First-principles data

With HSE06+D3(BJ), we obtain for SiSe₂ (silicon(IV) selenide) in No. 194 (remark: doubtful: it relaxed to a cell whose proportions differ from the given one's by over 8%) a mean atomic volume of 19.7 Å³ per atom. In the lab, SiSe2 (Ibam) shows a volume of 28.25 Å³/atom (diffraction).
With r2SCAN+D3(BJ)-ATM, we obtain for SrZnC₂O₆ in No. 148 a direction-averaged hole mass mh (harmonic mean) of 2.694 m₀.